Computed values

double perovskite barium nickel tungstate was studied in optB86b-vdW, where its atomic volume equals 13.1 Å³ per atom. Experimentally, Ba2NiWO6 (Fm-3m) has a volume of 13.11 Å³/atom (diffraction).